Simulation summary

1. HgZnS2 (space group Pmn21), (110) surface, 10.6 Å film: MS1 electron affinity (EA) 4.80 eV
2. Rb2ZnGe (space group Cmcm), neutral Li interstitial, 32-atom cell: r2SCAN largest displacement of a host atom 0.894 Å
3. orthorhombic Si<sub>2</sub>CGe (space group Pmc2<sub>1</sub>), neutral Ge vacancy (site 2 of 2), 32-atom cell: HSE12s electronic density of states near the Fermi level (within about 0.4 eV) 0.086 states/eV per atom
4. hexagonal intermetallic Sr<sub>5</sub>Mg (space group P-62m), (10-10)-oriented surface, 12.1 Å film: TM (remark: doubtful: it includes the strain energy of another functional's geometry) specific surface energy 0.50 J/m²
5. CaScPt2Al (space group I-4m2), neutral H interstitial, 25-atom cell, from the pure elements: PBEsol formation energy E<sub>f</sub> -0.11 eV
6. tetragonal SnS (tin sulfide) (space group I4/m), (100)-oriented surface, 11.1 Å film: PBEsol electron affinity (EA) 4.07 eV; vs measured: SnS (orthorhombic (GeS-type, Pnma)): electron affinity 3.78 eV ((100) face, photoemission plus optical absorption)
7. monoclinic ZrO<sub>2</sub> (space group P2<sub>1</sub>/c), Ru replacing Zr, 6.25% Ru: BLYP total spin magnetic moment of the cell 2 μ_B, maximum atom-resolved spin moment 1.405 μ_B
8. monoclinic Ti<sub>5</sub>VC<sub>3</sub>N<sub>3</sub> (space group Pm), Cl replacing N (next to 5 Ti and 1 V), 1 in 6: mBEEF (remark: doubtful: it includes the strain energy of another functional's geometry) energy of substitution 3.36 eV